PET-OMat-S (machine-learned potential) gives Co6AsP in C2 (-1% biaxial strain in the (010) plane) a volume of 11.2 Å3/atom.

DFT (r2SCAN) gives Al3BN4 in P-43m (+1.2% biaxial strain in the (001) plane) a volume of 9.4 Å3/atom.

PET-OMAD-S (machine-learned potential) predicts that monoclinic Zr2SnPtS8 in No. 12 ((100) biaxial strain, ε = +1.2%) has a volume of 22.0 Å3/atom.

PBE+D3(BJ) gives monoclinic ZrPtS4 in No. 10 a volume of 19.7 Å3/atom.

PET-OMAD-S (machine-learned potential) gives Sr2HfSnO6 in P4/mmm a volume of 13.6 Å3/atom.

DFT-PBE predicts that rhombohedral ordered CoGe0.25Si0.75 in No. 146 has a volume of 11.3 Å3/atom.

DFT-PBEsol gives orthorhombic ordered Zr0.25Ti0.75Si2 in No. 38 (ε_[100] = -0.75%, uniaxial) a volume of 14.5 Å3/atom.

DFT-PBEsol gives Si2GeO6 in C222 (-1% uniaxial strain along [100]) a volume of 14.6 Å3/atom.

In experiments on CdCl2 (R-3m), the volume is 24.94 Å³/atom (diffraction). DFT (r2SCAN) gives orthorhombic CdCl2 in No. 58 a volume of 24.9 Å3/atom.

DFT (r2SCAN) predicts that triclinic ordered Sn0.25Ge0.25Si0.5O2 in No. 1 ((001) biaxial strain, ε = -1.5%) has a volume of 16.3 Å3/atom.

DFT (r2SCAN) predicts that B2 IrAl in Pm-3m has a volume of 13.4 Å3/atom.

In the lab, Cd2As2O7 (C2/m) shows a volume of 13.55 Å³/atom (293 K, diffraction). PET-OMat-S+D3(BJ) (machine-learned potential) predicts that thortveitite-type Cd2As2O7 has a volume of 14.1 Å3/atom.